First-principles data

r²SCAN gives tetragonal Ti3Si [P4_2/n, #86] a volume of 16.4 Å³ per atom.
r²SCAN gives rhombohedral Ga2MgGeO6 [R3, #146] a volume of 9.6 Å³ per atom.
In the lab, C2H6ON2 (P21/c) shows a volume of 8.20 Å³/atom (100 K, diffraction). r2SCAN+rVV10 gives monoclinic C2H6ON2 [P2_1/c, #14] a volume of 7.7 Å³ per atom.
r2SCAN+rVV10 gives TlNbO3 [P4mm] a volume of 15.2 Å³ per atom.